Simulation summary

crystal; space group; system; method; remark; result; measured
trigonal NbTaN; P31m, no. 157; -; DFT (r2SCAN); -; electronic DOS in a window of about ±0.4 eV centered on the Fermi energy 0.369 states/eV per atom; -
orthorhombic NiPt2Co(110) surface; Pmmm, no. 47; 4.3 Å thick film; EAM (force field); doubtful; surface formation energy 2.38 J/m^2; -
tetragonal ordered Mg0.2Zn0.8O; I-4m2, no. 119; aluminum dopant on a zinc site (site 2 of 2), Al doping level: 25%; DFT (r2SCAN); -; "theoretical largest eigenvalue gap in the neighborhood of the Fermi level 1.196 eV; theoretical gap between the highest occupied and lowest unoccupied levels 0.000 eV"; Mg0.2Zn0.8O (wurtzite, P63mc): band gap 3.58 eV (film, 300 K, UV-Vis transmittance and reflectance)
hexagonal FeCo(11-20) surface; P-6m2, no. 187; 4.9 Å thick film; DFT-PBE; doubtful; "average distance from each atom to its closest neighbor 2.330 angstrom; slab thickness d between the centres of the outermost atoms 3.539 angstrom; shortest nearest-neighbor distance 2.317 angstrom"; -
monoclinic VTaH(010) surface; Cm, no. 8; 6.4 Å thick film; DFT-PBEsol; -; electronic DOS in a window of about ±0.2 eV centered on the Fermi energy 0.945 states/eV per atom; -
Mg2AsCl; R3m; (11-20) surface, 10.9 Å film; LAK; -; ionization potential 4.72 eV; -
hexagonal ordered In0.5Ga0.5Se; P63mc, no. 186; bromine dopant on a selenium site (next to 3 Ga), -1.5% equibiaxial strain parallel to (0001), Br doping level 6.25%; PBE+D3(BJ); doubtful; "cell spin magnetic moment 0.118 μB; largest on-site spin moment 0.009 μB"; -
Hf2Nb3; Fmmm; -; PET-MAD-S 1.6 (machine-learned potential); -; lowest Γ-point phonon frequency excluding acoustic modes (imaginary reported as negative) -49.11 cm-1; -
orthorhombic Al2GaRu2Pt; Cmmm, no. 65; -; DFT (LDA); -; density of states at the Fermi level 0.222 states/eV per atom; -
orthorhombic Al2PtCo(010) surface; Pmc21, no. 26; 15.5 Å thick film; DFT-PBEsol; -; "average distance from each atom to its closest neighbor 2.425 angstrom; slab thickness d between the centres of the outermost atoms 14.22 angstrom; shortest nearest-neighbor distance 2.352 angstrom"; -
monoclinic ordered Hf0.5Zr0.5O2; Pc, no. 7; neutral zirconium antisite on the hafnium site, 24-atom supercell, referenced to the pure elements; DFT-PBEsol; doubtful; E_f 0.12 eV; -
orthorhombic Co3Mn3Ge2; Amm2, no. 38; -; PET-OMat-S (machine-learned potential); -; bulk modulus K 125 GPa; -
Si-II; -; -; WC; -; "electronic DOS in a window of about ±0.2 eV centered on the Fermi energy 0.362 states/eV per atom; average v_F 12.46 10⁵ m/s"; -
monoclinic ordered Au2As2.5P0.5; Cm, no. 8; -; DFT (r2SCAN); -; ΔE_mix vs. C2/m Au2P3 and C2/m Au2As3 33.34 meV/atom; -
monoclinic Mo5W; P2/m, no. 10; -; DFT-PBEsol; -; electronic DOS in a window of about ±0.2 eV centered on the Fermi energy 0.588 states/eV per atom; -
GaAs; -; (10-10)-oriented film, thickness ≈ 10 Å; DFT-PBE; -; theoretical minimum direct band gap 1.094 eV; -